According to DFT (PBE), GeSi₃ (#115) has a lowest zone-center optical phonon frequency (negative if imaginary) of 124.3 1/cm.

At the HSE06@PBE level, SnSiO₄ (#216) shows a theoretical VBM–CBM gap of 4.90 eV.

According to DFT (PBE), ZrSnSr₂O₆ (#38) has a density of 5.612 g/cc, an average distance from each atom to its closest neighbor of 2.221 angstrom, an a of 8.243 angstrom, a unit-cell edge length b of 5.876 angstrom, a c of 5.878 angstrom and an average distance from the Sn site to its 6 nearest neighbors of 2.065 angstrom.

At the PBE0@PBE level, AlIn₂Sb₃ (#44) shows a theoretical VBM–CBM gap of 1.32 eV.

According to SevenNet-0+D3(BJ) (machine-learned potential), ScB5N6 (Amm2) has a cell volume per atom of 9.4 Å3/atom.

At the SCAN level, InScN₂ (#25) ((001) biaxial strain, ε = +1.5%) shows a theoretical minimum direct energy gap of 1.832 eV.

According to EAM (force field), CoFe₇ (#12) (ε_[001] = +1.5%, uniaxial) has a cell volume per atom of 11.7 Å3/atom.

According to Stillinger-Weber (force field), Zn₄S₃Se (#156) ((112̄0) biaxial strain, ε = +1%) has a cell volume per atom of 20.8 Å3/atom.

According to r2SCAN meta-GGA, SnSi₃C₂Ge₂ (#25) ((001) biaxial strain, ε = +0.8%) has a longest Si bond length in the first coordination shell of 2.309 angstrom and a lattice strain perpendicular to the (001) planes of -1.001 %.

Measurements on CuAl (C2/m) find a volume of 14.03 Å³/atom (diffraction). At the r2SCAN meta-GGA level, CuAl (R-3m) shows a cell volume per atom of 13.3 Å3/atom.

According to DFT (PBEsol), ZrHf₄CN₄ (#44) ((001) biaxial strain, ε = -0.8%) has a cell volume per atom of 11.5 Å3/atom.

According to DFT-LDA, AlBNAs (#187) has a ΔEf of -0.29 eV/atom.

According to DFT (PBEsol), Al₂GaInN₄ (#1) has a relative energy E_rel (reference: Pmm2 ordering) of 0.942 meV atom⁻¹.

According to DFT (PBE), KSb₂NbO₆ (#99) has a directionally averaged hole effective mass (harmonic mean) of 5.920 m₀.

At the DFT (PBEsol) level, La₂MgGe₂ (#127) (ε_[110] = -1%, uniaxial) shows an average Poisson strain of 0.203 %.

At the DFT-LDA level, InSc₆BiN₈ (#12) shows a DOS within ~0.4 eV of EF of 0.092 states/eV per atom.

According to r²SCAN+D3(BJ), Bi₂Hg₃S₂Cl₈ (#12) ((001) biaxial strain, ε = -3%) has an energy relative to the unstrained structure of 8.688 meV atom⁻¹ and an average in-plane normal stress (+ tensile, − compressive) of -1.697 GPa.

According to DFT (PBE), NbBiLi₂O₆ (#146) ((101̄0) biaxial strain, ε = -2%) has a theoretical VBM–CBM gap of 1.43 eV.

According to RPBE, MgZnO2 (R3m) (+1.2% biaxial strain in the (0001) plane) has a cell volume per atom of 12.9 Å3/atom.

At the DFT (PBE) level, NbTaAl₂N₄O₂ (#1) ((001) biaxial strain, ε = +1%) shows a theoretical minimum direct energy gap of 2.877 eV.

Experiment gives AlGa3N4 (alloy, P63mc) a band gap of 3.95 eV (film, 106 nm, 300 K, spectroscopic ellipsometry). According to HSE06@PBE, AlGa₃N₄ (#215) ((001) biaxial strain, ε = +1.6%) has a theoretical minimum direct energy gap of 3.434 eV.

According to DFT (PBEsol), SiC (#40) has a DOS within ~0.2 eV of EF of 0.190 states/eV per atom.

According to DFT-LDA, AuLuGe (#186) (remark: doubtful) has a DOS within ~0.2 eV of EF of 0.141 states/eV per atom.

Measurements on Pd (Fm-3m) find a volume of 14.75 Å³/atom (diffraction). According to DFT (PBE), Pd (Fm-3m) has a cell volume per atom of 15.3 Å3/atom.